DFT results

| formula | symmetry | case | functional | remark | ω_max(Γ) [cm-1] | expt. |
|---|---|---|---|---|---|---|
| Al2 Ga1 N3 | Imm2 | under uniaxial strain of +1.5% in the [001] direction, other dimensions fixed | DFT-PBEsol | without LO-TO splitting | 704 | - |
| RbMgP | P4/nmm | - | PET-OMat-S (machine-learned potential) | without LO-TO splitting | 329 | - |
| 2H delafossite AgAlO2 | - | under uniaxial strain of +3% in the [0001] direction, other dimensions fixed | DFT-PBEsol | without LO-TO splitting | 751 | unstrained AgAlO2 (3-layer polytype, R-3m): highest zone-centre phonon 711 cm⁻¹ (powder, Raman) |
| pyrite-type GeN2 | Pa-3 | +1% (001) biaxial strain | DFT-PBEsol | without LO-TO splitting | 981 | - |
| In1 Mg1 Pd1 Sc1 | F-43m | - | DFT-PBEsol | without LO-TO splitting | 242 | - |
| gahnite (ZnAl2O4) | - | under uniaxial strain of -2.25% in the [110] direction, other dimensions fixed | DFT-PBEsol | without LO-TO splitting | 773 | unstrained ZnAl2O4 (Fd-3m): highest zone-centre phonon 758 cm⁻¹ (single crystal, Raman) |
| B20 MnGe | - | - | DFT-r2SCAN | without LO-TO splitting | 285 | - |
| Ni5PTe2 | I4/mmm | - | rVV10 | without LO-TO splitting | 299 | - |
| CuInSe2 | P3m1 | - | DFT (LDA) | without LO-TO splitting | 233 | CuInSe2 (I-42d): highest zone-centre phonon 212 cm⁻¹ (unpolarised far-infrared reflectivity) |
| AgAlSe2 | P3m1 | - | DFT-HSE06 | without LO-TO splitting | 368 | - |
| Al1 Pd1 Rh1 Zn1 | P4mm | - | N12 | doubtful: it relaxed to a cell whose proportions differ from the given one's by over 8%; without LO-TO splitting | 309 | - |
| Ta4 W1 | R-3m | - | DFT-r2SCAN | without LO-TO splitting | 175 | - |
| Cu3O | P-31m | at 6 GPa | SevenNet-l3i5 (machine-learned potential) | doubtful: it relaxed to a cell whose proportions differ from the given one's by over 8%; without LO-TO splitting | 400 | - |
| Cd1 Pb2 S4 Sn1 | Pmm2 | - | PET-OMAD-S (machine-learned potential) | without LO-TO splitting | 229 | - |
| Cd1 Pb1 S1 Te1 | R3m | - | PET-MAD-S 1.6 (machine-learned potential) | without LO-TO splitting | 224 | - |
| ZnCd2S2Se | P1 | - | DFT-HSE06 | without LO-TO splitting | 308 | - |
| Li3Zn | I4/mmm | on the lattice of Pd3Zn | DFT-PBEsol | without LO-TO splitting | 445 | - |
| C1 In1 Ti2 Y1 | P4/mmm | - | N12 | without LO-TO splitting | 619 | - |
| Pd1 Y1 | Cmcm | - | SevenNet-l3i5 (machine-learned potential) | without LO-TO splitting | 145 | - |
| CaCl2-type PtO2 | - | -3% axial strain in the [001] direction | WC | without LO-TO splitting | 708 | unstrained PtO2 (α, P-3m1): highest zone-centre phonon 560 cm⁻¹ (Eg, highest of Raman-active modes only, Raman scattering) |
| Ti2N | P-3m1 | +3.6% shear strain between [11-20] and [1-100] | DFT-r2SCAN | without LO-TO splitting | 605 | - |
| Co1 Mn1 | Pmma | pressure: 4 GPa | HSE12 | without LO-TO splitting | 334 | - |
| Al2 Hf1 Pd1 | P4/mmm | - | DFT-r2SCAN | without LO-TO splitting | 330 | - |
| double perovskite Cs2AgSbBr6 | - | - | DFT-r2SCAN | without LO-TO splitting | 171 | - |
| Al1 S1 | P6_3/mmc | - | optPBE-vdW | without LO-TO splitting | 486 | - |
| Ag2 Zn1 | I4/mmm | (100) in-plane biaxial strain of +2.4%, no out-of-plane cell relaxation | DFT-HSE06 | without LO-TO splitting | 140 | - |
| L21 YPd2Sn | - | pressure: 2.5 GPa | DFT-r2SCAN | without LO-TO splitting | 177 | - |
| V2AlC MAX phase | P6_3/mmc | - | optB88-vdW | without LO-TO splitting | 689 | - |
| Ga3AlP2Sb2 | R3m | - | PET-OMAD-S (machine-learned potential) | without LO-TO splitting | 413 | - |
| half-Heusler CuMgBi | - | pressure: 3 GPa | DFT-HSE06 | without LO-TO splitting | 202 | - |
| CdZn2In2O6 | R3m | at 2.5 GPa | DFT-PBEsol | without LO-TO splitting | 680 | - |
| Se2 Ta1 Te2 W1 | P3m1 | - | rVV10 | without LO-TO splitting | 249 | - |